Calculated properties

Compound, Space group, experiment, Functional, Calculated E_gap [eV]
tetragonal lead hafnate, P4mm, "PbHfO3 (perovskite, Pbam): band gap = 3.4 eV (optical measurement)", hybrid DFT (HSE06), 3.21